{"compound": "GaAl4P2As3(1 0 0) slab", "space_group": "Imm2, No. 44", "system": "4.0 Å film", "method": "HSE", "VBM depth below vacuum [eV]": 6.1}
{"compound": "TaW3Mo2", "space_group": "P4/mmm, No. 123", "method": "optB88-vdW", "cell volume per atom [Å³/atom]": 16}
{"compound": "RbBS3", "space_group": "P21/c", "system": "(001) surface, 5.6 Å film", "method": "HISS", "VBM depth below vacuum [eV]": 5.7}
{"compound": "Ta4NbMo5", "space_group": "P4/mmm", "method": "GGA-PBEsol", "formation enthalpy [eV/atom]": -0.2}
{"compound": "Zr2ZnC(0 0 1) slab", "space_group": "Cmcm, No. 63", "system": "4.5 Å film", "method": "AM05", "density of states N(E) averaged over approximately EF ± 0.2 eV [states/eV per atom]": 0.701}
{"compound": "CaZr4Zn5(1 0 1) slab", "space_group": "P4/mmm, No. 123", "system": "13.2 Å film", "method": "PET-OMat-S (machine-learned potential)", "γ_surf [J/m²]": 1.3}
{"compound": "nickel selenite (NiSeO3)", "space_group": "Pnma, No. 62", "system": "neutral v_Ni defect, 40-atom cell", "method": "HSE12", "remark": "not the ground state", "calculated widest band gap in the vicinity of the Fermi level [eV]": 1.779, "calculated HOMO-LUMO gap [eV]": 1.135, "total magnetic moment per cell [μB]": 12, "largest atomic spin magnetic moment [μB]": 1.793}
{"compound": "CdHg4Te5", "space_group": "Imm2, No. 44", "experiment": "CdHg4Te5 (alloy, F-43m): band gap = 0.15 eV (295 K, standard empirical value)", "method": "HISS", "calculated band-gap energy [eV]": 0.5}
{"compound": "Zr4C2SbAs", "space_group": "P-6m2, No. 187", "system": "Zn_As defect, 1 in 4", "method": "PET-OMAD-S (machine-learned potential)", "ΔE_sub [eV]": 2.2}
{"compound": "silver tetrabromomercurate (Ag2HgBr4)", "space_group": "I-4, No. 82", "method": "r²SCAN", "bulk modulus B0 [GPa]": 14}
{"compound": "anti-CdCl2-type diyttrium carbide", "experiment": "a = 3.616, c = 17.965 Å", "method": "r²SCAN", "unit-cell edge length a [Å]": 3.618, "c-axis length [Å]": 18.39, "volumetric mass density [g/cc]": 4.537, "average distance from each atom to its closest neighbor [Å]": 2.486, "shortest interatomic distance d_min [Å]": 2.486}
{"compound": "RhNiAl2", "space_group": "P4/mmm", "system": "Ge substituting for Al (site 1 of 2), 1 in 12", "method": "WC", "density of states N(E) averaged over approximately EF ± 0.4 eV [states/eV per atom]": 0.498}